1. Hf1 Mo1 O8 Ti1 V1 in P2: DFT-PBE mean interatomic distance between vanadium and its 6 nearest neighbouring atoms 1.983 Å, mean interatomic distance between molybdenum and its 6 nearest neighbouring atoms 1.988 Å
2. Ca1 Cl1 F1 in P4/nmm, oxygen-for-fluorine substitution, under +0.75% of biaxial strain in the (001) plane, 25% O: DFT-HSE06 calculated width of the largest electronic gap close to EF 4.881 eV, calculated ε(lowest unoccupied) − ε(highest occupied) 2.121 eV, total spin magnetic moment of the cell 1 μ_B, highest spin moment of any atom 0.666 μ_B
3. Ge1 Ni2 Si1(100) surface in P2_1, 9.1 Å film: DFT (LDA) surface energy σ 0.81 J m⁻²
4. C1 Ge2 Si5 in I-4: PET-OMat-S (machine-learned potential) mean atomic volume 17.9 Å³/atom
5. Al1 Ga2 In1 O6 in R3, neutral gallium-site vacancy (site 1 of 2), 40-atom cell, from the pure elements: DFT-PBEsol ΔEf 9.02 eV
6. Ag2 Mg1(001) surface in Immm, 17.7 Å film: DFT-r2SCAN work function Φ 4.11 eV
7. As7 Nb8 P1 in P1: PET-OMAD-S (machine-learned potential) E_f -0.78 eV atom⁻¹
8. WSSe in R3m, sheet, 3 layers: DFT (LDA) (remark: doubtful) CBM depth below vacuum 5.34 eV
9. Ge1 N4 Sn1 Zn2 in Pc: DFT-r2SCAN mean atomic volume 12.4 Å³/atom
10. In1 N7 Sc6 in C2/m, neutral scandium-site vacancy (site 3 of 3), 42-atom cell: DFT-PBEsol avg. 1NN radial relaxation around the defect (+ outward, − inward) 0.146 Å, largest displacement of a host atom 0.154 Å
11. Ti3Co2Si3 in Cmcm: SevenNet-l3i5 (machine-learned potential) E_f -0.84 eV atom⁻¹
12. C4 Nb3 Zr1(11-20) surface in R-3m, 6.4 Å film: DFT-PBE (remark: doubtful: it includes the strain energy of another functional's geometry) surface energy σ 3.05 J m⁻²
13. Cd1 S5 Zn4 in I-4m2: Stillinger-Weber (force field) second-order elastic constant C44 25.27 GPa
14. C3 Hf1 Nb1 Ta1(010) surface in Imm2, 6.7 Å film: DFT-PBE density of states within about 0.2 eV of the Fermi energy 0.214 states/eV per atom
15. In1 N4 Y3 in Pmmm: HSE06@PBE calculated band gap Eg 1.99 eV
16. As1 Ni1 Si1(110) surface in F-43m, 7.9 Å film: PET-OMat-S (machine-learned potential) surface energy σ 0.65 J m⁻²
17. Hf9 Zr1 in P-6m2, neutral zirconium-site vacancy, 40-atom cell: DFT (LDA) density of states within about 0.4 eV of the Fermi energy 0.940 states/eV per atom
18. Co3 Ge2 Si1 Ti3 in P3, gallium-for-germanium substitution (next to 6 Co and 3 Ti), 1 in 6: rSCAN (remark: doubtful: it includes the strain energy of another functional's geometry) energy of substitution 0.40 eV
19. C1 Hf1 Mo1(11-20) surface in P3m1, 4.7 Å film: DFT-PBE calculated band gap Eg 0.00 eV
20. Se4 Ti1 Zr1, niobium-for-titanium substitution in a sheet, 25% Nb: GFN1-xTB (tight binding) (remark: doubtful: the average over energy may be far from the value at the Fermi level itself, and can even change the other way) density of states within about 0.4 eV of the Fermi energy 0.907 states/eV per atom
21. Ba2FeNbO6 (BFN) in P4/mmm, chlorine-for-oxygen substitution (next to 1 Fe and 1 Nb), 8.33% Cl: DFT-r2SCAN (remark: not the ground state) density of states within about 0.4 eV of the Fermi energy 0.199 states/eV per atom, spin polarization near the Fermi level -66.84 %, total spin magnetic moment of the cell 8.585 μ_B, highest spin moment of any atom 3.846 μ_B
22. Li3AlGa2O6 in C2/m: DFT-PBEsol density 4.560 g/cc, mean distance to the closest neighbouring atom 1.985 Å, a 4.989 Å, b-axis lattice constant 8.639 Å, length of lattice vector c 5.068 Å, conventional-cell β 109.2 degrees
23. Al2 As3 Ga1 in Imm2: DFT-PBE calculated band gap Eg 1.19 eV
24. CoNiSi4 in R-3m: DFT-PBE density of states within about 0.2 eV of the Fermi energy 0.175 states/eV per atom
25. HfSnO4 in P-4m2: DFT-PBE mean atomic volume 11.6 Å³/atom
26. MoC (molybdenum monocarbide) in F-43m, (110) slab, 4.9 Å film: DFT-PBEsol mean distance to the closest neighbouring atom 1.952 Å, film thickness measured between the outermost atomic centers 3.705 Å, smallest interatomic separation 1.903 Å
27. Al1 Cu1 Ni1 in P3m1: MS2 density of states within about 0.4 eV of the Fermi energy 0.587 states/eV per atom
28. alpha-vanadia in Pmmn, two-dimensional structure, 2 layers: PBE+D3(BJ) calculated minimum direct band gap 2.111 eV [experiment: bulk V2O5 (Pmmn): smallest direct gap 2.3 eV (powder, diffuse reflectance)]
29. C1 Hf2 N2 Ti1 in P3m1, silicon-for-carbon substitution, 1 in 4: DFT-r2SCAN a 3.234 Å, length of lattice vector c 7.769 Å, average distance from the impurity site to the 6 nearest atoms 2.409 Å, relative change in volume per atom 4.799 %
30. C2 Nb4 P1 S1 in P-6m2, neutral carbon-site vacancy, under +2.4% of biaxial strain in the (0001) plane, 32-atom cell, from the pure elements: DFT (LDA) (remark: doubtful: it includes the strain energy of another functional's geometry) ΔEf 1.74 eV
31. NiCu2 in Immm, (010) surface, 5.4 Å film: PET-OMat-S (machine-learned potential) surface energy σ 1.92 J m⁻²
32. Nb1 P2 Ta1 in Imm2: DFT-PBEsol a 3.308 Å, b-axis lattice constant 3.323 Å, length of lattice vector c 11.30 Å